Computed values

Crystal	Symmetry	System	measured	Method	Remark	Result
AlLiS2	P3m1	-	-	PBEsol	-	lowest Γ-point phonon frequency excluding acoustic modes (imaginary reported as negative) 78.80 cm⁻¹
BaO6SrZr2	P4/mmm	-	-	GW (G₀W₀@PBE)	-	calculated minimum direct band gap 4.959 eV
Ge2HfMo	Immm	-	-	LAK	-	DOS near EF (about ±0.4 eV) 0.467 states/eV per atom
rock-salt NaF	Fm-3m	at 2 GPa	NaF (villiaumite, Fm-3m) at ambient pressure: melting point 996 °C, or 1269 K	r2SCAN	-	melting temperature Tm 1515 K
As2Sb2SeTe5	Pm	+0.5% biaxial strain parallel to (001)	-	PBE+D3(BJ)	-	strain energy per atom 0.325 meV/atom; mean biaxial stress (tension positive) 0.388 GPa
HfNbSi4Ti2	Pmmm	-1.2% biaxial strain parallel to (001)	-	r2SCAN	-	calculated band gap Eg 0.0 eV
GeHfRh	P-62m	-	-	PBE	-	DOS near EF (about ±0.2 eV) 0.632 states/eV per atom
KCr4V3O12	R-3	-	-	PBE+U	-	cell length a 10.94 Å; unit-cell edge length c 6.120 Å
Hf5S8Se2	P-3m1	-	-	PET-OMat-S+D3(BJ) (machine-learned potential)	-	atomic volume 22 Å³/atom
AsMoP	Cm	uniaxial strain ε = +0.8% along [100]	-	r2SCAN	-	DOS near EF (about ±0.2 eV) 0.269 states/eV per atom; strain energy per atom 0.964 meV/atom; uniaxial stress (tension positive) 2.509 GPa
HfSSe	P2/m	+0.75% biaxial strain parallel to (100)	-	PET-OMat-S+D3(BJ) (machine-learned potential)	-	atomic volume 23 Å³/atom
CuKO	I4/mmm	-	volume 19.82 Å³/atom (diffraction)	PBEsol+U	-	atomic volume 19 Å³/atom
AgAl	P-6m2	-2% biaxial strain parallel to (0001)	-	SevenNet-0 (machine-learned potential)	-	strain energy per atom 4.152 meV/atom; mean biaxial stress (tension positive) -2.008 GPa
F4K2Pd	I4/mmm	-	-	rSCAN	doubtful: it includes the strain energy of another functional's geometry	formation enthalpy -2.3 eV atom⁻¹
AlInN3Y	C2/m	constrained to the ScInAlN3 lattice	-	PBEsol	-	lowest Γ-point phonon frequency excluding acoustic modes (imaginary reported as negative) 127.3 cm⁻¹; mean clamped-ion dielectric constant 7.833; mean long-wavelength refractive index 2.799
CoMn3	P4/mmm	+3% biaxial strain parallel to (001)	-	PBE	doubtful	cell length a 4.174 Å; unit-cell edge length c 2.781 Å; density 7.665 g/cm^3; average nearest-neighbor distance 2.508 Å; shortest Mn–neighbor distance in the first coordination shell 2.508 Å; distance from manganese to the furthest atom in its first coordination sphere 2.508 Å